Task: estimate the PET-OMAD-S (machine-learned potential) result for sodium monoxide in Fm-3m (uniaxially strained by -2% along [001]).
Answer: lattice thermal conductivity (κ_xx + κ_yy + κ_zz)/3 at 300 K 7.415 W/m·K, phonon thermal conductivity perpendicular to the c-axis at 300 K 7.521 W/m·K, phonon thermal conductivity along the c-axis at 300 K 7.202 W/m·K and Tr(κ_L)/3 at 300 K with zero isotopic mass variance 7.416 W/m·K

Q: What does PET-OMat-S (machine-learned potential) give for wurtzite zinc monosulfide?
A: The lattice thermal conductivity (κ_xx + κ_yy + κ_zz)/3 at 300 K is 31.99 W/m·K, the phonon thermal conductivity perpendicular to the c-axis at 300 K is 31.86 W/m·K, the phonon thermal conductivity along the c-axis at 300 K is 32.27 W/m·K and the Tr(κ_L)/3 at 300 K with zero isotopic mass variance is 35.38 W/m·K.
As measured, ZnS (F-43m) has a thermal conductivity of 27 W/(m K) (300 K). As measured, ZnS (phase not stated) has a thermal conductivity of 27.2 W/(m K) (293 K). As measured, ZnS (wurtzite, P63mc) has a thermal conductivity of 27 W/(m K) (in the basal plane).

Q: What does PET-MAD-S 1.6 (machine-learned potential) give for 3C-carborundum in F-43m (uniaxially strained by +2% along [110])?
A: The lattice thermal conductivity (κ_xx + κ_yy + κ_zz)/3 at 300 K is 437.4 W/m·K and the Tr(κ_L)/3 at 300 K with zero isotopic mass variance is 495.2 W/m·K.
Experiment gives unstrained SiC (3C, F-43m) a thermal conductivity of 5 W/(cm K) (298 K).

Q: What does PET-OMat-S+D3(BJ) (machine-learned potential) give for calcium magnesium nitride in P-3m1?
A: The lattice thermal conductivity (κ_xx + κ_yy + κ_zz)/3 at 300 K is 16.28 W/m·K, the phonon thermal conductivity perpendicular to the c-axis at 300 K is 17.50 W/m·K, the phonon thermal conductivity along the c-axis at 300 K is 13.86 W/m·K and the Tr(κ_L)/3 at 300 K with zero isotopic mass variance is 16.79 W/m·K.

Task: estimate the PET-OMAD-S (machine-learned potential) result for α-Zr2N2S.
Answer: lattice thermal conductivity (κ_xx + κ_yy + κ_zz)/3 at 300 K 18.68 W/m·K, phonon thermal conductivity perpendicular to the c-axis at 300 K 22.99 W/m·K, phonon thermal conductivity along the c-axis at 300 K 10.07 W/m·K and Tr(κ_L)/3 at 300 K with zero isotopic mass variance 19.88 W/m·K

Q: What does PET-OMat-S+D3(BJ) (machine-learned potential) give for ZrNCl in R-3m (at 3 GPa)?
A: The lattice thermal conductivity (κ_xx + κ_yy + κ_zz)/3 at 300 K is 14.45 W/m·K, the phonon thermal conductivity perpendicular to the c-axis at 300 K is 20.05 W/m·K, the phonon thermal conductivity along the c-axis at 300 K is 3.244 W/m·K and the Tr(κ_L)/3 at 300 K with zero isotopic mass variance is 15.41 W/m·K.

Task: estimate the PET-OMat-S (machine-learned potential) result for C in Fd-3m (+1.6% uniaxial strain along [001]).
Answer: lattice thermal conductivity (κ_xx + κ_yy + κ_zz)/3 at 300 K 2057 W/m·K, phonon thermal conductivity perpendicular to the c-axis at 300 K 2043 W/m·K, phonon thermal conductivity along the c-axis at 300 K 2084 W/m·K and Tr(κ_L)/3 at 300 K with zero isotopic mass variance 2923 W/m·K
Experimentally, unstrained C (diamond, Fd-3m) has a thermal conductivity of 2000 W/(m K) (type I), a thermal conductivity of 2000 W/(m K) (293 K) and a thermal conductivity of 19.5 W/(cm K) (polycrystal, 298 K, CVD, 0.5 mm thick, 30 um grains, steady-state heat flow).

Q: What does DFT (PBEsol) give for Al2AsP in P-4m2 (2:2 superlattice)?
A: The lattice thermal conductivity (κ_xx + κ_yy + κ_zz)/3 at 300 K is 38.52 W/m·K, the phonon thermal conductivity perpendicular to the c-axis at 300 K is 44.03 W/m·K, the phonon thermal conductivity along the c-axis at 300 K is 27.50 W/m·K and the Tr(κ_L)/3 at 300 K with zero isotopic mass variance is 38.52 W/m·K.

Task: estimate the PET-MAD-S 1.6 (machine-learned potential) result for intermetallic BaMg2Bi2 in P-3m1.
Answer: lattice thermal conductivity (κ_xx + κ_yy + κ_zz)/3 at 300 K 4.868 W/m·K, phonon thermal conductivity perpendicular to the c-axis at 300 K 4.869 W/m·K, phonon thermal conductivity along the c-axis at 300 K 4.867 W/m·K and Tr(κ_L)/3 at 300 K with zero isotopic mass variance 4.903 W/m·K

Q: What does PET-OMat-S (machine-learned potential) give for indium aluminum nitride (In2AlN3) in I-4m2?
A: The lattice thermal conductivity (κ_xx + κ_yy + κ_zz)/3 at 300 K is 65.56 W/m·K, the phonon thermal conductivity perpendicular to the c-axis at 300 K is 75.24 W/m·K and the Tr(κ_L)/3 at 300 K with zero isotopic mass variance is 66.09 W/m·K.

Q: What does PET-OMat-S (machine-learned potential) give for AlB3P4 in P-43m?
A: The lattice thermal conductivity (κ_xx + κ_yy + κ_zz)/3 at 300 K is 85.69 W/m·K and the Tr(κ_L)/3 at 300 K with zero isotopic mass variance is 87.33 W/m·K.

Q: What does PET-OMat-S (machine-learned potential) give for lithium copper antimonide (Li2CuSb) in F-43m?
A: The lattice thermal conductivity (κ_xx + κ_yy + κ_zz)/3 at 300 K is 2.668 W/m·K and the Tr(κ_L)/3 at 300 K with zero isotopic mass variance is 2.684 W/m·K.

Q: What does PET-OMAD-S (machine-learned potential) give for indium aluminum phosphide (InAl2P3) in I-4m2?
A: The lattice thermal conductivity (κ_xx + κ_yy + κ_zz)/3 at 300 K is 26.98 W/m·K, the phonon thermal conductivity perpendicular to the c-axis at 300 K is 31.27 W/m·K and the Tr(κ_L)/3 at 300 K with zero isotopic mass variance is 27.03 W/m·K.

Task: estimate the PET-OMAD-S (machine-learned potential) result for magnesium cadmium sulfide (MgCdS2) in P-4m2 ((001) in-plane biaxial strain of +1%).
Answer: lattice thermal conductivity (κ_xx + κ_yy + κ_zz)/3 at 300 K 9.977 W/m·K, phonon thermal conductivity perpendicular to the c-axis at 300 K 11.13 W/m·K, phonon thermal conductivity along the c-axis at 300 K 7.666 W/m·K and Tr(κ_L)/3 at 300 K with zero isotopic mass variance 10.26 W/m·K

Task: estimate the DFT (PBEsol) result for zinc-blende AlP in F-43m.
Answer: lattice thermal conductivity (κ_xx + κ_yy + κ_zz)/3 at 300 K 86.18 W/m·K and Tr(κ_L)/3 at 300 K with zero isotopic mass variance 86.18 W/m·K
When it is measured, the thermal conductivity is 0.9 W/(cm K) (300 K).

Q: What does DFT (PBEsol) give for zinc-blende cadmium monosulfide (remark: doubtful)?
A: The lattice thermal conductivity (κ_xx + κ_yy + κ_zz)/3 at 300 K is 15.64 W/m·K.
Experiment gives CdS (hexagonal, P63mc) a thermal conductivity of 15.9 W/(m K) (single crystal, 298 K).

Task: estimate the PET-MAD-S 1.6 (machine-learned potential) result for lithium fluoride (uniaxially strained by +1% along [001]).
Answer: lattice thermal conductivity (κ_xx + κ_yy + κ_zz)/3 at 300 K 12.82 W/m·K, phonon thermal conductivity perpendicular to the c-axis at 300 K 13.12 W/m·K, phonon thermal conductivity along the c-axis at 300 K 12.21 W/m·K and Tr(κ_L)/3 at 300 K with zero isotopic mass variance 12.90 W/m·K
In experiments on unstrained LiF (Fm-3m), the thermal conductivity is 0.1 W/(cm K), or 10 W/(m K) (273 K, lattice part, isotopically pure 7Li), the thermal conductivity is 11 W/(m K) and the thermal conductivity is 14.09 W/(m K) (300 K).

Task: estimate the PET-MAD-S 1.6 (machine-learned potential) result for rubidium thallium oxide (RbTlO2) in R-3m.
Answer: lattice thermal conductivity (κ_xx + κ_yy + κ_zz)/3 at 300 K 4.212 W/m·K, phonon thermal conductivity perpendicular to the c-axis at 300 K 4.658 W/m·K, phonon thermal conductivity along the c-axis at 300 K 3.319 W/m·K and Tr(κ_L)/3 at 300 K with zero isotopic mass variance 4.229 W/m·K

Q: What does PET-OMat-S (machine-learned potential) give for wurtzite beryllium monosulfide?
A: The lattice thermal conductivity (κ_xx + κ_yy + κ_zz)/3 at 300 K is 121.1 W/m·K, the phonon thermal conductivity perpendicular to the c-axis at 300 K is 123.7 W/m·K, the phonon thermal conductivity along the c-axis at 300 K is 116.0 W/m·K and the Tr(κ_L)/3 at 300 K with zero isotopic mass variance is 129.4 W/m·K.

Task: estimate the PET-MAD-S 1.6 (machine-learned potential) result for indium monophosphide (uniaxially strained by -0.5% along [111]).
Answer: lattice thermal conductivity (κ_xx + κ_yy + κ_zz)/3 at 300 K 70.20 W/m·K, phonon thermal conductivity perpendicular to the c-axis at 300 K 70.41 W/m·K, phonon thermal conductivity along the c-axis at 300 K 69.78 W/m·K and Tr(κ_L)/3 at 300 K with zero isotopic mass variance 70.88 W/m·K
Experiment gives unstrained InP (F-43m) a thermal conductivity of 68 W/(m K) (300 K, handbook value). Experiment gives unstrained InP (cubic, F-43m) a thermal conductivity of 68 W/(m K) (300 K). Experiment gives unstrained InP (zincblende, F-43m) a thermal conductivity of 70 W/(m K) (298 K).

Task: estimate the PET-OMAD-S (machine-learned potential) result for ε-FeSi in P213 (at 3 GPa).
Answer: lattice thermal conductivity (κ_xx + κ_yy + κ_zz)/3 at 300 K 16.86 W/m·K and Tr(κ_L)/3 at 300 K with zero isotopic mass variance 17.08 W/m·K
Experimentally, FeSi (P213) at ambient pressure has a thermal conductivity of 10.1 W/(m K) (293 K).

Q: What does DFT (PBEsol) give for common salt (under 4 GPa pressure) (remark: doubtful)?
A: The lattice thermal conductivity (κ_xx + κ_yy + κ_zz)/3 at 300 K is 11.33 W/m·K and the Tr(κ_L)/3 at 300 K with zero isotopic mass variance is 11.60 W/m·K.
In the lab, NaCl (rocksalt, Fm-3m) at ambient pressure shows a thermal conductivity of 6.5 W/(m K) (300 K).

Task: estimate the PET-MAD-S 1.6 (machine-learned potential) result for cubic boron monophosphide.
Answer: lattice thermal conductivity (κ_xx + κ_yy + κ_zz)/3 at 300 K 477.2 W/m·K and Tr(κ_L)/3 at 300 K with zero isotopic mass variance 527.9 W/m·K
In the lab, it shows a thermal conductivity of 4.6 W/(cm K) (zincblende).

Q: What does PET-MAD-S 1.6 (machine-learned potential) give for rutile SnO2 in P42/mnm (at 4 GPa)?
A: The lattice thermal conductivity (κ_xx + κ_yy + κ_zz)/3 at 300 K is 44.55 W/m·K, the phonon thermal conductivity perpendicular to the c-axis at 300 K is 37.57 W/m·K, the phonon thermal conductivity along the c-axis at 300 K is 58.53 W/m·K and the Tr(κ_L)/3 at 300 K with zero isotopic mass variance is 47.29 W/m·K.
Experiment gives SnO2 (P42/mnm) at ambient pressure a thermal conductivity of 30.3 W/(m K) (ceramic, 311 K, 98% SnO2, bulk density 6.62 g/cm3). Experiment gives SnO2 (rutile, P42/mnm) at ambient pressure a thermal conductivity of 55 W/(m K) (in the basal plane). Experiment gives SnO2 (tetragonal, P42/mnm) at ambient pressure a thermal conductivity of 51.4 W/(m K) (single crystal, along c, 298 K, laser flash).

Task: estimate the PET-MAD-S 1.6+D3(BJ) (machine-learned potential) result for GeSnC2 in P-4m2.
Answer: lattice thermal conductivity (κ_xx + κ_yy + κ_zz)/3 at 300 K 110.0 W/m·K, phonon thermal conductivity perpendicular to the c-axis at 300 K 118.4 W/m·K, phonon thermal conductivity along the c-axis at 300 K 93.36 W/m·K and Tr(κ_L)/3 at 300 K with zero isotopic mass variance 215.5 W/m·K

Task: estimate the PET-OMAD-S (machine-learned potential) result for antifluorite diberyllium carbide (under 15 GPa pressure).
Answer: lattice thermal conductivity (κ_xx + κ_yy + κ_zz)/3 at 300 K 151.6 W/m·K and Tr(κ_L)/3 at 300 K with zero isotopic mass variance 154.3 W/m·K
Experimentally, Be2C (CaF2 type, Fm-3m) at ambient pressure has a thermal conductivity of 21 W/(m K).